[r²SCAN+rVV10] orthorhombic RbF·H2O (Pnma, No. 62): net magnetic moment μ = 0.00 μ_B/atom
[r²SCAN linear response] cubic rubidium nickel trifluoride, transition: Néel: paramagnetic Curie temperature θ_p from linear-response theory = -365 K, width of the magnon spectrum calculated by linear response = 97 meV, linear-response magnon speed = 34.9 km s⁻¹; vs expt.: RbNiF3 (P63/mmc): Curie-Weiss temperature -130 K
[r²SCAN+rVV10] monoclinic Cs2AgBSe4 (Pc, No. 7): density = 4.35 g/cm3, cohesive energy of the solid = 3.44 eV/atom
[DFT-r2SCAN] hexagonal Nb3S7 (P-6, No. 174) (remark: the magnetic order is undecided): maximum local moment m_max = 0.27 μB, saturation magnetisation μ_0M_s = 0.00 T, abs(P(E_F)) = 0.0 %, energy of the lowest non-ferromagnetic order relative to the ferromagnetic state = -3 meV per magnetic atom
[r²SCAN with spin-orbit coupling] LiTaIr2 (Fm-3m), temperature: 300, doping: 20: conductivity effective mass at an electron concentration of 10²⁰ cm⁻³ and 300 K = 0.21 m0, conductivity effective mass at a hole concentration of 10²⁰ cm⁻³ and 300 K = 0.20 m0
[DFT-r2SCAN] GdTi3Bi4 (Fmmm): density = 9.92 g/cm3, decomposition energy ΔE_d (compound minus competing phases) = -37 meV atom⁻¹, cohesive energy of the solid = 3.88 eV/atom, electronic DOS g(E_F) = 0.39 per eV per atom
[DFT-HSE06] triclinic C10S4Cl4 (P-1, No. 2): theoretical smallest direct band-gap energy E_g,dir = 2.41 eV
[DFT-r2SCAN] rhombohedral FeSc2O4(OH) (R3m, No. 160): theoretical smallest direct band-gap energy E_g,dir = 1.61 eV
[r²SCAN+U] FeScO3 (Pnma): maximum local moment m_max = 3.92 μB, saturation magnetisation μ_0M_s = 0.00 T, energy of the lowest non-ferromagnetic order relative to the ferromagnetic state = -188 meV per magnetic atom; vs expt.: FeScO3 (R3c): ordered moment 3.71 μB (for Fe, roughly, at 5 K)
[DFT-HSE06] tetragonal Na2BeSnS4 (I-4, No. 82): theoretical smallest direct band-gap energy E_g,dir = 3.45 eV
[the RPA on the volume (on PBEsol's orbitals)] RaSrAt4 (P21/m): V_0 (RPA) = 44.30 Å^3/atom
[r²SCAN+rVV10] tetragonal NaAcS2 (I4_1/amd, No. 141): net magnetic moment μ = 0.00 μ_B/atom
[DFT-r2SCAN] Cs2CuF4 (I4/mmm): net magnetic moment μ = 0.00 μ_B/atom
[DFT-r2SCAN] tetragonal Ba2Os3Ir9P4 (I4mm, No. 107): atomic volume = 17.3 Å^3/atom
[r²SCAN+U] ilmenite-type manganese metagermanate: density = 5.57 g/cm3, decomposition energy ΔE_d (compound minus competing phases) = -11 meV atom⁻¹; vs expt.: MnGeO3 (orthopyroxene, Pbca): density 4.777 g/cm³ (calculated from lattice constants, X-ray diffraction)
[DFT-r2SCAN] orthorhombic arsenic(V) chloride (Pmmn, No. 59): atomic volume = 30.0 Å^3/atom